DFT results

When Ta3Ag [Pm-3n, #223] is calculated with r2SCAN, the atomic volume is 17.7 Å³/atom.
When IrRh2Pt12 [I4/m, #87] (under 10 GPa pressure) is calculated with r2SCAN, the atomic volume is 14.6 Å³/atom.
We ran HISS+SOC on Ba3GeAlSn2 [Imm2, #44] and found that its atomic volume is 34.8 Å³/atom.
When Pt4Au2Se3S3 [P3m1] is calculated with HSE03, the atomic volume is 19.4 Å³/atom.
We ran rigid-ion Morse (force field) on Al2Ti2O7 [C2/c] (+0.75% uniaxial strain along [001]) and found that its atomic volume is 12.1 Å³/atom.
When ScPdNS [P4/mmm] is calculated with PBEsol, the atomic volume is 13.8 Å³/atom.
We ran PBEsol on RbTiPO5 [Pna2_1, #33] (under 5 GPa pressure) and found that its atomic volume is 13.2 Å³/atom. In the lab, RbTiPO5 (Pna21) at ambient pressure shows a volume of 13.91 Å³/atom (293 K, diffraction).
We ran PBEsol on Ta2C [I4/mcm, #140] and found that its atomic volume is 12.7 Å³/atom. Experimentally, Ta2C (P-3m1) has a volume of 13.77 Å³/atom (293 K, diffraction).
When Zn5In2Se8 [I-4m2] is calculated with HSE06, the atomic volume is 25.2 Å³/atom.
When CoNi2Zn [P4/mmm] is calculated with PBEsol, the atomic volume is 10.9 Å³/atom.
When Cs3SeO4F [I4/mcm, #140] is calculated with PBEsol, the atomic volume is 21.7 Å³/atom.
When Ta4Ni [I4/m, #87] is calculated with SevenNet-0 (machine-learned potential) (remark: doubtful: it relaxed to a cell whose proportions differ from the given one's by over 8%), the atomic volume is 16.9 Å³/atom.
We ran rev-vdW-DF2 on Al3B5N8 [P-6m2, #187] (under 6 GPa pressure) and found that its atomic volume is 9.8 Å³/atom.
When Be3Cd3SeTe5 [P3m1, #156] is calculated with MACE-MPA-0 (machine-learned potential), the atomic volume is 28.3 Å³/atom.
When Cd5BeS3Te3 [Cm, #8] (-1.2% biaxial strain parallel to (001)) is calculated with r2SCAN, the atomic volume is 27.4 Å³/atom.
When C6H18SSi2 [C2/c, #15] (under 6 GPa pressure) is calculated with HSE06+D3, the atomic volume is 7.5 Å³/atom. In the lab, C6H18SSi2 (C2/c) at ambient pressure shows a volume of 10.43 Å³/atom (100 K, diffraction).
We ran PBEsol on Y3Co2In3 [P-62m, #189] and found that its atomic volume is 21.1 Å³/atom.
When matlockite-type GdOCl is calculated with PBEsol, the atomic volume is 16.9 Å³/atom.
When Ta7Ni [Im-3m, #229] (+2.25% biaxial strain parallel to (110)) is calculated with EAM (force field), the atomic volume is 17.6 Å³/atom.
We ran PBEsol on InAuS [R-3m] and found that its atomic volume is 23.7 Å³/atom.
When Ti5Ni4Pt [P4/mmm, #123] is calculated with r2SCAN, the atomic volume is 13.7 Å³/atom.
When HfRhIn5 [P4/mmm] (at 2 GPa) is calculated with PBEsol, the atomic volume is 20.7 Å³/atom.
We ran PBEsol on Ca3Ga3Si2SbO14 [P321, #150] (+3% biaxial strain parallel to (0001)) and found that its atomic volume is 12.8 Å³/atom.
When Y3C2 [R-3m, #166] (-1.6% biaxial strain parallel to (11-20)) is calculated with PBEsol, the atomic volume is 20.1 Å³/atom.
When SbSeI [Pnma, #62] is calculated with rev-vdW-DF2, the atomic volume is 32.1 Å³/atom. In the lab, it shows a volume of 31.15 Å³/atom (diffraction).
When Ge [P4_32_12, #96] is calculated with Tersoff (force field), the atomic volume is 21.8 Å³/atom. Experiment gives Ge (P43212) a volume of 20.45 Å³/atom (diffraction).
When Y5PAs4 [Immm] (+1.6% biaxial strain in the (001) plane) is calculated with PBEsol, the atomic volume is 23.9 Å³/atom.
We ran r2SCAN+D3(BJ) on C2H12Ga2N2 [P2_1/c, #14] (under 2 GPa pressure) and found that its atomic volume is 8.2 Å³/atom.
We ran PET-OMat-S (machine-learned potential) on MgScIr4 [F-43m, #216] (+0.5% uniaxial deformation along [111]) and found that its atomic volume is 16.8 Å³/atom.
When Mg2BiI [P4/mmm, #123] is calculated with WC, the atomic volume is 28.7 Å³/atom.
We ran vdW-DF3-opt1 on TaW6Ru [P4/mmm] and found that its atomic volume is 15.8 Å³/atom.
When Ta11W [Cmmm, #65] is calculated with EAM (force field), the atomic volume is 17.8 Å³/atom.